CsCl-type ScRu
functional: PBEsol
density of states within about 0.4 eV of the Fermi level: 0.916 states/eV per atom
shear modulus (Hill average): 58.22 GPa
Young's modulus (Hill average): 155.4 GPa
elastic constant C11: 261.5 GPa
elastic constant C12: 104.0 GPa
elastic constant C44: 47.48 GPa
measured: Young's modulus = 155 GPa (B2)

HfPtS4 (space group P-3m1, trigonal), at the lattice parameters of HfZrS4
functional: HSE06+D3(BJ)
computed band gap: 1.76 eV

Ti3S2O4 (space group C2/m)
functional: HSE06+D3(BJ)
energy of formation: -2.51 eV per atom

zinc blende Si0.5Ge0.5
functional: WC
volume: 21.3 Å³ per atom

MgHg2ZnS4 (space group R3m, rhombohedral)
functional: PBEsol
remark: without LO-TO splitting
top optical phonon: 363 cm⁻¹

PdIn2 (space group I4/mcm, tetragonal), (100)-plane biaxial strain: +0.8%
functional: HSE06
computed band gap: 0.00 eV

Zn4AsPN6 (space group Cm, monoclinic)
functional: MACE-MPA-0 (machine-learned potential)
volume: 11.4 Å³ per atom

YLuNb2O8 (space group Cm, monoclinic)
functional: HSE06
volume: 15.0 Å³ per atom

Pd2PtAl (space group P4/mmm)
functional: PBEsol
energy of formation: -0.57 eV per atom

Sc2AlN3 (space group Immm), at 2.5 GPa
functional: r2SCAN
remark: without LO-TO splitting
top optical phonon: 647 cm⁻¹

BaPdGe3 (space group I4mm, tetragonal)
functional: r2SCAN
lattice constant a: 4.589 Å
lattice constant c: 10.36 Å
density: 7.029 g/cm³
mean distance to the nearest neighbour: 2.733 Å
shortest distance from Ba to its first shell of neighbours: 3.423 Å
longest distance from Ba to its first shell of neighbours: 3.659 Å
measured: a = 4.551 Å (single crystal, single-crystal X-ray diffraction)

SrZn5 (space group P6/mmm, hexagonal)
functional: PET-OMat-S (machine-learned potential)
volume: 19.1 Å³ per atom
measured: SrZn5 (Pnma): volume = 19.59 Å³/atom (diffraction)